Computed values

cubic WNiAl$_2$ (Fm$\bar{3}$m) / MACE-MPA-0 (machine-learned potential) / bulk modulus 185 GPa
C (Fd-3m) / DFT-PBEsol / arithmetic mean of the Voigt and Reuss shear moduli 513.2 GPa / E$_{VRH}$ 1105 GPa / C11 1021 GPa / C12 142.5 GPa / C44 569.6 GPa [measured: shear modulus = 534 GPa, Young's modulus = 1000 GPa (diamond, type IIa), C11 = 1076 GPa (diamond, single crystal, 293 K, ultrasonic), C12 = 124 GPa (cubic, single crystal), C44 = 576 GPa (cubic, single crystal)]
TeMoO6 (P4/mbm), at 5 GPa / DFT (LDA) (remark: doubtful) / electron effective mass m* 0.17 mₑ
orthorhombic Zn$_3$CdO$_4$ (Cmm2) / DFT (LDA) / theoretical bandgap energy 0.0 eV [measured: Zn3CdO4 (alloy, P63mc): band gap = 2.46 eV (film, near-band-edge luminescence)]